Computed values

r2SCAN run on intermetallic FePtPd2Ni2(100) in C2, #5, film thickness 4.3 Å finished: magnetic moment = 0.97 Bohr magnetons per atom
HSE06 run on MgZn3O4 (magnesium zinc oxide) in P3m1, #156, Mn incorporated on the Zn sublattice (site 3 of 3), sublattice concentration 1/12 finished: computed largest energy gap near the Fermi level = 1.938 eV, computed E_gap (HOMO-LUMO) = 1.938 eV, total spin magnetic moment of the cell = 5 Bohr magnetons, maximum atom-resolved spin moment = 4.498 Bohr magnetons; vs measured: Mg0.25Zn0.75O (alloy, wurtzite, P63mc): band gap = 3.8 eV (film, 300 K, optical absorption)
PBE+D3(BJ) run on TiSn2S3Se3 in R3, #146, 2D sheet, 2-layer-thick film (remark: doubtful) finished: vacuum work function = 5.98 eV
PET-MAD-S 1.6 (machine-learned potential) run on SnGe4Si7 in P1, As substituting for Ge (site 1 of 4), 1 in 8 finished: substitution energy = -0.07 eV
MACE-MPA-0 (machine-learned potential) run on HfTi3NbN5 (hafnium titanium niobium nitride) in Imm2, #44 finished: formation energy per atom = -1.62 eV/atom
PBE run on HfZrSnGeO8 in Pmmm, #47 finished: harmonic mean of the directional hole effective masses = 1.926 m_0
HSE06@PBE run on stishovite (silicon dioxide), (110) slab, film thickness 8.9 Å finished: computed E_g^dir = 5.434 eV; vs measured: bulk SiO2 (P42/mnm): optical gap = 8.75 eV (single crystal, 290 K, optical absorption threshold)
r2SCAN run on Li2MgMn3O8 (lithium magnesium manganese oxide) in R-3m, #166, neutral Li-site vacancy, 28-site supercell finished: total spin magnetic moment of the cell = 17 Bohr magnetons, maximum atom-resolved spin moment = 2.854 Bohr magnetons
PBE0@PBE run on Ta2O5 (tantalum(V) oxide) in Cmmm, #65, (010) slab, film thickness 19.4 Å finished: E_vac − E_VBM = 7.18 eV
RPBE run on CdZnTe2 (cadmium zinc telluride) in R3m, #160, (11-20) slab, film thickness 8.9 Å finished: computed E_g = 1.80 eV
PBEsol run on BeTiCTe in R3m, (11-20) surface, 6.7 Å film (remark: doubtful: the cells may differ in a second way, such as a distortion that only some of them made, so their differences needn't come from the stated change) finished: electron affinity (EA) = 4.01 eV
TPSS run on BiNbO4 (bismuth niobate) in Pmn2_1, #31 (remark: doubtful: it includes the strain energy of another functional's geometry) finished: formation energy per atom = -1.88 eV/atom
r²SCAN+rVV10 run on B1 lead sulphide, neutral antisite S on the Pb sublattice, 32-site supercell finished: maximum atom-resolved spin moment = 0.589 Bohr magnetons
PBE+D3(BJ) run on Cd3ZnTe2Se2 in Cmm2 (remark: doubtful: it includes the strain energy of another functional's geometry) finished: formation energy per atom = -0.45 eV/atom
HSE06@PBE run on BaNCSCl(010) in P2_1/m, #11, film thickness 6.9 Å finished: electron affinity (EA) = 1.13 eV
PBEsol run on TaAl3 (tantalum trialuminide) in Cmmm, #65, W incorporated on the Ta sublattice, sublattice concentration 1/9 finished: substitution energy = 0.61 eV
PBE run on GeSi3(11-20) in R3m, #160, 7.8 Å slab, dangling bonds saturated with H finished: E_vac − E_VBM = 4.67 eV
HSE06@PBE run on Al2CS in R3m, (11-20) surface, 3.5 Å film finished: electron affinity (EA) = 2.74 eV
PET-MAD-S 1.6+D3(BJ) (machine-learned potential) run on YScInN3 (yttrium scandium indium nitride) in I4mm, #107, (110) slab, film thickness 4.7 Å finished: E_surf = 1.27 J m-2
SCAN run on trigonal tellurium finished: computed E_g = 0.20 eV; vs measured: band gap = 0.33 eV (298 K)
PBE run on α-tin(001) in Fd-3m, #227, 10.0 Å slab, dangling bonds saturated with H finished: E_vac − E_VBM = 4.84 eV
PBE run on KBiS2 in R-3m, (11-20) surface, 4.2 Å film finished: electron affinity (EA) = 2.18 eV
PBEsol run on CaSrF4 in R-3m, Lu substituting for Ca, 1 in 4 (remark: doubtful) finished: total spin magnetic moment of the cell = 0.111 Bohr magnetons, maximum atom-resolved spin moment = 0.004 Bohr magnetons
PBEsol run on SnGeO4 in I4_1md, #109 finished: volume per atom = 10.8 Å^3/atom